dysprosium rhodium silicide (DyRhSi) (#62) by HSE06 hybrid DFT (remark: 4f levels left out) → computed bandgap energy 0.0 eV
calcium magnesium titanium oxide (Ca23MgTi4O32) (#65) by r2SCANh → computed bandgap energy 4.9 eV
magnesium scandium aluminum oxide (MgScAlO4) (#11) by HSE06 hybrid DFT → computed bandgap energy 6.1 eV
lithium bismuth bromide (LiBiBr4) (#12) by HSE06 hybrid DFT → computed bandgap energy 3.0 eV
HfGeO4 (I41/a) by DD-RSH-CAM with spin-orbit coupling → computed bandgap energy 7.4 eV
zinc indium gallium oxide (ZnInGaO4) (#74) by r2SCAN meta-GGA → computed bandgap energy 2.3 eV; vs measured: ZnInGaO4 (R-3m): band gap = 3.27 eV (powder, optical gap)
Sr16Cr7TiSb8O48 (#87) by r2SCAN+U → computed bandgap energy 0.0 eV
TiIn (P4/mmm) by r2SCAN meta-GGA → computed bandgap energy 0.0 eV
Zn4V2O9 (P21) by G0W0 with spin-orbit coupling → computed bandgap energy 4.6 eV
Li5Cu7 intermetallic (#12) by r2SCAN meta-GGA → computed bandgap energy 0.0 eV
SrMgP2O7 (P21/c) by r2SCAN meta-GGA → computed bandgap energy 6.3 eV
scandium zirconium oxide (Sc2Zr8O19) (#115) by HSE06 hybrid DFT → computed bandgap energy 4.1 eV